Computed values

As measured, Ti2InC (P63/mmc) has a resistivity of 20 μΩ cm (300 K) and a resistivity of 20 μΩ cm (polycrystal, 295 K). According to DFT (r2SCAN), Ti2InC in P63/mmc has a basal-plane resistivity due to electron-phonon scattering at 300 K of 8.775 μΩ-cm, a phonon resistivity ρph parallel to c at T = 300 K of 41.15 μΩ-cm, an electron-phonon mass enhancement parameter λ of 0.136 and an electron mean free path λ (300 K) of 18.37 nm.